First-principles data

We ran r2SCAN meta-GGA on AuCd (space group P31m) and found that its computed band gap is 0.00 eV. We ran r2SCAN+rVV10 on Gd₂Mn₂I (space group P6₃/mmc) and found that its volume is 25.1 Å³ per atom. We ran the learned potential PET-OMATPES, at its own relaxed structure and not DFT's on AlCr₂WO₈ (space group Imm2) and found that its volume in a learned potential, at its own relaxed structure is 9.88 Å³ per atom, its formation energy in a learned potential, at its own relaxed structures is -2.500 eV per atom and its energy above rivals in a learned potential, at its own relaxed structures is 21 meV per atom. We ran r2SCAN meta-GGA on CoAl2 (space group Fm-3m) and found that its density is 4.24 g/cm³, its cohesive energy is 4.16 eV/atom and its states at Fermi level is 0.63 per eV per atom. We ran GGA-PBE on BaCuScTe₃ (space group Cmcm) and found that its formation energy is -1.16 eV per atom. When Rb₂NaLiTe₂ (space group P4̄m2) is calculated with r2SCAN meta-GGA, the density is 3.58 g/cm³, the energy above competing phases is 17 meV/atom and the cohesive energy is 2.67 eV/atom. When Sr₆NiZn₂ (space group I4/m) is calculated with r2SCAN meta-GGA, the net magnetic moment is 0.09 μB per atom. We ran r2SCAN+rVV10 on NaMn₂Cd₂P₃ (space group R3m) and found that its largest atomic moment is 3.96 μB, its magnetisation is 0.00 T and its lead of parallel spins over the best other order is -359 meV per magnetic atom. We ran r2SCAN meta-GGA on Hg4FeSe5 (space group Imm2) and found that its volume is 28.0 Å³ per atom. When Ni₈PbBi (space group Cm) is calculated with HSE06 hybrid DFT, the computed band gap is 0.00 eV. We ran r2SCAN+U+V on AgMnF₃ (space group I4/mcm) (element: Mn) and found that its mean U by linear response in r2SCAN is 5.03 eV and its mean V to the ligands by linear response in r2SCAN is 1.16 eV. We ran r2SCAN meta-GGA on NdCuSb₂ (space group P4/nmm) and found that its formation energy is -0.77 eV per atom. We ran r2SCAN+rVV10 on Y₂FeBr₂ (space group P3̄m1) and found that its net magnetic moment is 0.08 μB per atom. We ran HSEsol on Cu2ZnS2 (space group P-3m1) and found that its computed band gap is 1.41 eV. We ran GGA-PBE on PbSe (space group I4/mcm) and found that its volume is 28.0 Å³ per atom. Experiment gives PbSe (Fm-3m) a volume of 28.45 Å³/atom (120 K, diffraction). We ran r2SCAN+U on CrV2SbO8 (space group C2/m) and found that its formation energy is -2.23 eV per atom. When LaI3 (space group P-62m) is calculated with r2SCAN meta-GGA, the formation energy is -1.75 eV per atom. When LaI3 (Cmcm) is measured, the formation enthalpy is -657.3 kJ/mol (298 K). When EuBO₃ (space group P2₁2₁2₁) is calculated with r2SCAN meta-GGA, the volume is 10.8 Å³ per atom. When EuBO3 (P-1) is measured, the volume is 11.64 Å³/atom (diffraction). When CaEu₂(PO₄)₂ (space group R3̄m) is calculated with r2SCAN meta-GGA, the computed band gap is 1.54 eV. When Mn₃Zn (space group Pm3̄n) is calculated with GGA-PBE, the formation energy is 0.13 eV per atom. When Co₂PdF₆ (space group P3̄1m) is calculated with the learned potential PET-OMATPES, at its own relaxed structure and not DFT's, the volume in a learned potential, at its own relaxed structure is 12.14 Å³ per atom, the formation energy in a learned potential, at its own relaxed structures is -1.947 eV per atom and the energy above rivals in a learned potential, at its own relaxed structures is 15 meV per atom. When KScS₂ (space group R3̄m) is calculated with GGA-PBE, the density is 2.64 g/cm³, the energy above competing phases is -159 meV/atom and the cohesive energy is 4.55 eV/atom. We ran HSE06 hybrid DFT on Li3AuO3 (space group C2/m) and found that its computed least direct gap is 3.87 eV, its density is 6.00 g/cm³ and its energy above competing phases is 7 meV/atom. As measured, Li3AuO3 (P42/mnm) has a density of 5.93 g/cm³ (powder, from unit cell). When Na₃Fe₂N₄ (space group Pnma) is calculated with PBEsol+Gutzwiller, the mass enhancement by the Gutzwiller approximation is 1.13, the electronic heat capacity coefficient γ by the Gutzwiller approximation, per formula unit is 16.3 mJ/(mol K²) and the root-mean-square local moment along one axis by the Gutzwiller approximation, on the most magnetic site is 1.69 μB.